Simulation summary

With r2SCAN+D3(BJ)-ATM, we obtain for Ba2MgSn6 in P-3m1 a volume of 29.9 Å³ per atom.

With HISS, we obtain for Ba4Bi5Sn2 in P2/m a volume of 37.8 Å³ per atom.

With r²SCAN, we obtain for B4Mo3 in Immm a volume of 9.6 Å³ per atom.

Calculations on W5Mo3 in P4/mmm with PBEsol yield a volume of 15.5 Å³ per atom.

Calculations on ordered Zr0.5Hf0.5S1.5Se0.5 in Cm with rev-vdW-DF2 yield a volume of 22.9 Å³ per atom.

Calculations on HfZnZr4 in P4/mmm with PET-OMat-S (machine-learned potential) yield a volume of 21.7 Å³ per atom.

With PET-MAD-S 1.6 (machine-learned potential), we obtain for Pb6Sn2Te3S5 in Cm a volume of 30.4 Å³ per atom.

Calculations on Ag3AlZn3 in P63/m with r²SCAN yield a volume of 15.5 Å³ per atom.

With r2SCAN+SOC, we obtain for BaInPd in P213 a volume of 31.4 Å³ per atom.

With SevenNet-0 (machine-learned potential), we obtain for gallium antimonide in Fm-3m a volume of 24.3 Å³ per atom.

As measured, AmI2 (P21/c) has a volume of 41.68 Å³/atom (diffraction). Calculations on americium(II) iodide in P21/c with PBEsol yield a volume of 37.0 Å³ per atom.

With HSE06+D3, we obtain for Br2HLa in P63/mmc a volume of 26.0 Å³ per atom.

In experiments on SrBiO3 (P21/c), the volume is 15.38 Å³/atom (diffraction). Calculations on SrBiO3 in R-3 with PBEsol+D3 yield a volume of 15.9 Å³ per atom.

With MEAM (force field), we obtain for AlFe2 in P-3m1 a volume of 12.4 Å³ per atom.

With LDA, we obtain for Cr4CuSe8Zn in F-43m a volume of 19.0 Å³ per atom.

Calculations on CaCu3SiGe3O12 in R-3 with B3LYP yield a volume of 9.4 Å³ per atom.

In the lab, Cu2GeSe3 (Cc) shows a volume of 21.48 Å³/atom (293 K, diffraction). With r²SCAN, we obtain for orthorhombic copper germanium selenide in Imm2 a volume of 21.6 Å³ per atom.

With MACE-MPA-0 (machine-learned potential), we obtain for ordered RbO2I0.75Cl0.25 in Imm2 a volume of 23.1 Å³ per atom.

Calculations on Cl6HgMnRb2 in Fm-3m with MACE-MPA-0 (machine-learned potential) (remark: not the ground state) yield a volume of 28.3 Å³ per atom.

Calculations on Nb4HgAlC2 in Amm2 with PET-OMat-S (machine-learned potential) yield a volume of 15.5 Å³ per atom.

Calculations on La5SiTe4 in I4/m with MACE-MPA-0 (machine-learned potential) yield a volume of 33.4 Å³ per atom.

Calculations on Br4Cl4Cu2In3Tl in Amm2 with PBEsol yield a volume of 25.0 Å³ per atom.

Calculations on CrZnZr2 in P4/mmm with r2SCAN+rVV10 yield a volume of 17.5 Å³ per atom.

Calculations on HgS2SeZn2 in R3m with r²SCAN yield a volume of 22.5 Å³ per atom.

With r²SCAN, we obtain for ordered PbS0.25Te0.125Se0.625 in I4/mmm a volume of 29.5 Å³ per atom.

Calculations on Sc4Li2Al3Ga in Amm2 with HSE12s yield a volume of 20.1 Å³ per atom.

With PET-OMat-S (machine-learned potential), we obtain for GaMg6Zn in P4/mmm a volume of 20.4 Å³ per atom.

Calculations on CoPdNi2 in P-6m2 with SevenNet-0 (machine-learned potential) yield a volume of 12.2 Å³ per atom.

With MACE-MPA-0 (machine-learned potential), we obtain for Bi2CaO6 in P-31m a volume of 15.4 Å³ per atom.

Measurements on Pt3Tm (Pm-3m) find a volume of 16.48 Å³/atom (diffraction). Calculations on AuCu3-type Pt3Tm with r²SCAN yield a volume of 16.9 Å³ per atom.

Calculations on AgF2Na in C2/m with r²SCAN yield a volume of 15.0 Å³ per atom.

With PET-OMat-S (machine-learned potential), we obtain for Ag2Cd2Ga2TeSe5 in P1 a volume of 28.2 Å³ per atom.